DFT (PBE) gives NbO8V3 in Cmmm a magnetic moment per atom of 0.33 μ_B/atom. PBEsol0 gives triclinic NiO6V2 (ε_[001] = +2%, uniaxial) a magnetic moment per atom of 0.22 μ_B/atom. DFT-LDA predicts that KSe2V in R3m has a magnetic moment per atom of 0.50 μ_B/atom. HSE03 predicts that CaMnTe2 in C2/m has a magnetic moment per atom of 0.00 μ_B/atom. DFT (PBEsol) predicts that O3PbRu in Pm-3m has a magnetic moment per atom of 0.24 μ_B/atom. DFT (PBEsol) predicts that Cu2MnGaTe4 in I-4 (-1.6% biaxial strain in the (001) plane) has a magnetic moment per atom of 0.50 μ_B/atom. DFT (PBE) predicts that Al5Cu3FeNi in Cm has a magnetic moment per atom of 0.00 μ_B/atom. optB86b-vdW gives CoMnO6Y2 in P-6m2 (+2% (11-20) biaxial strain) (remark: not the ground state) a magnetic moment per atom of 0.56 μ_B/atom. DFT (PBE) gives CoCuPt in P3m1 (-0.8% (0001) biaxial strain) a magnetic moment per atom of 0.62 μ_B/atom. DFT (PBEsol) predicts that Ba2IrO6Sr in Fm-3m (remark: not the ground state) has a magnetic moment per atom of 0.27 μ_B/atom. DFT (PBEsol) gives OSeV in Pmn21 a magnetic moment per atom of 0.40 μ_B/atom. DFT (PBEsol) predicts that Heusler MnNi2Si has a magnetic moment per atom of 0.92 μ_B/atom. rev-vdW-DF2 gives Cl4MoV in P2/m (remark: doubtful) a magnetic moment per atom of 0.28 μ_B/atom. DFT (r2SCAN) gives FePt in Pm-3m (remark: not the ground state) a magnetic moment per atom of 1.78 μ_B/atom. As measured, FePt (P4/mmm) has a net moment of 1.7 μB/atom. DFT-LDA gives AuMn2NiSb2 in R3m (pressure: 2 GPa) a magnetic moment per atom of 1.46 μ_B/atom. RPBE gives HfVN2F2 in Pm (+2.25% shear strain between [100] and [010]) a magnetic moment per atom of 0.17 μ_B/atom.